{"formula": "InAlS₂", "sg": "C2/c", "xc": "DFT (r2SCAN)", "volume [Å³ per atom]": 24.8}
{"formula": "Nb4CN", "sg": "P-3m1", "xc": "AM05", "volume [Å³ per atom]": 13.6}
{"formula": "HgTe", "sg": "P6₃/mmc", "measured": "HgTe (F-43m): volume 33.50 Å³/atom (diffraction)", "xc": "PET-MAD-S 1.6 (machine-learned potential)", "volume [Å³ per atom]": 28.9}
{"formula": "V₅Ni", "sg": "P2/m", "case": "(001) biaxial strain, ε = +1%", "xc": "DFT (PBEsol)", "remark": "doubtful: it relaxed to a cell whose proportions differ from the given one's by over 8%", "volume [Å³ per atom]": 12.6}